Simulation summary

GW (G0W0 from r2SCAN) predicts that BaCaSc4O8 (space group F-43m, No. 216) has a calculated E_g (direct) of 6.140 eV.
hybrid DFT (HSE06) predicts that PbCd2SSe2 (space group Imm2, No. 44) has a calculated E_g (direct) of 1.772 eV.
DFT (r2SCAN) predicts that Rb2SnCl4I2 (space group I4/mmm) has a calculated E_g (direct) of 1.710 eV.
DFT (r2SCAN) predicts that Bi2SO5 (space group P1, No. 1) (at 5 GPa) has a calculated E_g (direct) of 3.301 eV.
TASK gives Ba2SrUO6 (space group R-3, No. 148) a calculated E_g (direct) of 2.753 eV.
HSE06+D3 gives C8H9NOS (space group P-1, No. 2) a calculated E_g (direct) of 4.597 eV.
vdW-DF2 gives PtSe5SF2 (space group P1, No. 1) (on the lattice of NiSe5SF2) a calculated E_g (direct) of 1.171 eV.
DFT-PBEsol gives In2Al5P7 (space group R3m, No. 160) a calculated E_g (direct) of 1.830 eV.
HISS predicts that C12H4I4Te2S4 (space group P-1, No. 2) has a calculated E_g (direct) of 1.696 eV.
hybrid DFT (HSE06) gives ScBiO3 (space group Cc, No. 9) (-0.75% uniaxial strain along [001]) a calculated E_g (direct) of 3.898 eV.
GLLB-SC predicts that Cu2ZnSiSe4 (space group Pmn21) (+2% biaxial strain in the (010) plane) has a calculated E_g (direct) of 1.457 eV. When unstrained Cu2ZnSiSe4 (wurtz-stannite, Pmn21) is measured, the smallest direct gap is 2.35 eV (300 K).
MS-B86bl predicts that BaP2O4H4 (space group Ccce, No. 68) (-0.5% uniaxial strain along [001]) has a calculated E_g (direct) of 5.898 eV.
DFT-PBEsol gives 6H-Ba3SrTa2O9 (at 3 GPa) a calculated E_g (direct) of 4.149 eV.
hybrid DFT (HSE06) gives chalcopyrite AgAlSe2 (space group I-42d) (-0.8% uniaxial strain along [110]) a calculated E_g (direct) of 2.359 eV, a median optical excitation energy of 6.626 eV, a strain energy of 0.302 meV atom⁻¹ and a longitudinal stress in uniaxial tension (+) or compression (−) of -0.455 GPa. Measurements on unstrained AgAlSe2 (I-42d) find a band gap of 2.55 eV.
hybrid DFT (HSE06) gives Li2Ba2BiSb (space group Imma, No. 74) (+1% biaxial strain in the (001) plane) a calculated E_g (direct) of 0.797 eV, a strain energy of 1.048 meV atom⁻¹ and a mean biaxial stress (tension positive) of 0.584 GPa.
hybrid DFT (HSE06) gives CdTiN2 (space group I4_1/amd, No. 141) a calculated E_g (direct) of 1.780 eV.
GW (G0W0 from HSE06) gives Li2BaNb2O7 (space group I4/mmm) a calculated E_g (direct) of 3.704 eV.
hybrid DFT (HSE06) gives In2GaB2N5 (space group Cm, No. 8) a calculated E_g (direct) of 2.197 eV.
rVV10 predicts that COS (space group R3m, No. 160) (at 0.5 GPa) has a calculated E_g (direct) of 4.503 eV.
DD-PBE0 gives C11H15CuCl2N2O2 (space group P1, No. 1) (at 1 GPa) a calculated E_g (direct) of 2.439 eV.
hybrid DFT (HSE06) gives In3TlAl2Sb6 (space group Pmm2) a calculated E_g (direct) of 0.403 eV.
MN15-L gives Ga5N2P2As (space group Imm2, No. 44) (+2% uniaxial strain along [010]) a calculated E_g (direct) of 1.089 eV.
vdW-DF2 gives Cs2U2O7 (space group C2/m) (+2.25% biaxial strain in the (001) plane) a calculated E_g (direct) of 1.531 eV.
evGW0@r2SCAN gives Fe3AlInSi3 (space group P-1, No. 2) a calculated E_g (direct) of 0.849 eV.